First-principles data

L10 PdZn in No. 123, (112) face by r2SCAN+rVV10 => surface energy 1.88 J/m2
CaB2O4 in Pbcn by r²SCAN => volume 11.0 Å³/atom; vs experiment: volume 10.98 Å³/atom (diffraction)